DFT results

BSe (Fmm2)
functional: PBEsol+D3(BJ)
volume: 15.7 Å³/atom

RuRhAu2 (I-4m2)
functional: DFT-PBEsol
volume: 15.1 Å³/atom

ZnLa (Pm-3m)
functional: DFT (LDA)
volume: 24.2 Å³/atom
experimental value: volume 26.37 Å³/atom (diffraction)

Ac3K2CsTe6 (C2/m)
functional: DFT-PBEsol
volume: 41.8 Å³/atom

NaFeS3 (R-3), +2% biaxial strain in the (0001) plane
functional: DFT-r2SCAN
volume: 19.5 Å³/atom

GaInN2 (I-42d), -1% (001) biaxial strain
functional: DFT-PBEsol
volume: 13.2 Å³/atom

TiAg3 (P63/mmc), -1% biaxial strain in the (0001) plane
functional: EAM (force field)
volume: 17.2 Å³/atom

WO3 (P4/nmm)
functional: DFT-HSE06
volume: 13.9 Å³/atom
experimental value: volume 13.83 Å³/atom (diffraction)

Ti2PtRe (P4/mmm)
functional: MACE-MPA-0 (machine-learned potential)
volume: 15.2 Å³/atom

Sb4SeTe5 (C2/m)
functional: rVV10
volume: 33.2 Å³/atom

GaCuSeS (Cc)
functional: DFT-PBEsol
volume: 19.8 Å³/atom

AlGa3NP3 (Pmm2)
functional: DFT-HSE06
volume: 17.8 Å³/atom